DFT results

DFT-PBE gives iridium bismuth sulfide (IrBiS) (No. 31) a computed band gap of 0.00 eV.
DFT-PBE gives magnesium cadmium selenide (MgCdSe2) (No. 160) (ε_biax = +0.5% in the (10-10) plane) a lattice constant c of 21.17 Å, a density of 4.300 g/cm³, a mean distance to the nearest neighbour of 2.624 Å, a shortest distance from Se to its first shell of neighbours of 2.605 Å, a longest distance from Se to its first shell of neighbours of 2.685 Å and a strain normal to the (10-10) plane of -0.495 %.
vdW-DF-cx gives ScAl3O6 (Cm) (+2.4% biaxial strain in the (100) plane) (remark: doubtful) a mean electron mass of 1.31 electron masses.
DFT-PBE gives TaNBr (No. 65) an energy of formation of -0.57 eV per atom.
PBE+U predicts that Na2CoSnO4 (Pc) has a volume of 15.2 Å³ per atom.
Measurements on unstrained CsO2 (I4/mmm) find a highest zone-centre phonon of 1136 cm⁻¹ (single crystal, Raman). DFT (LDA) gives tetragonal CsO2 (No. 139) (ε_biax = -1.2% in the (001) plane) (remark: without LO-TO splitting) a top optical phonon of 1203 cm⁻¹.
DFT-PBEsol gives chromium thallium boride (Cr3TlB4) (No. 47) a net moment of 0.10 μB per atom.
DFT-PBEsol gives Pb2TiSnO6 (P4mm) a volume of 13.0 Å³ per atom.
GFN1-xTB (tight binding) gives ZrTi3N4 (C2/m) a volume of 9.4 Å³ per atom.
DFT-PBEsol gives Ge4S5TeSe2 (No. 8) a mean distance from the Ge site to its 6 nearest neighbours of 2.505 Å.
DFT (LDA) predicts that Pd3Au3Sn2 intermetallic (No. 25) (remark: doubtful: it includes the strain energy of another functional's geometry) has an energy of formation of -0.28 eV per atom.
DFT-PBE predicts that lithium arsenide (Li3As) (No. 194) has a computed band gap of 0.64 eV.